Computed values

According to SevenNet-l3i5+D3(BJ) (machine-learned potential), tetragonal O<sub>6</sub>PbSnSrTi (P4mm) has an atomic volume of 13.0 Å3/atom.
At the DFT-PBE level, Li3Al2 (R-3m) (+1.2% biaxial strain in the (11-20) plane) shows an atomic volume of 16.5 Å3/atom.
According to r2SCAN+D3(BJ), monoclinic Ga<sub>3</sub>InSe<sub>4</sub> (Cm) ((100) in-plane biaxial strain of +1.6%) has an atomic volume of 26.3 Å3/atom.
At the DFT-PBEsol level, rhombohedral CoPdSe<sub>2</sub> (R-3m) ((0001) in-plane biaxial strain of -2.4%) shows an atomic volume of 17.0 Å3/atom.
According to PET-OMat-S (machine-learned potential), TiVO4 (Cmmm) (-2.4% biaxial strain in the (100) plane) has an atomic volume of 10.1 Å3/atom.
At the DFT-PBE level, Al4NP2As (Amm2) (at 8 GPa) shows an atomic volume of 17.1 Å3/atom.
According to DFT-r2SCAN, rhombohedral GeSi<sub>6</sub>Sn (R3m) ((0001) in-plane biaxial strain of +3.6%) has an atomic volume of 23.4 Å3/atom.
At the Stillinger-Weber (force field) level, 4H-SZn (P6<sub>3</sub>mc) ((10-10) in-plane biaxial strain of -0.8%) shows an atomic volume of 19.6 Å3/atom. When unstrained SZn (4-layer polytype, P63mc) is measured, the volume is 19.81 Å³/atom (diffraction).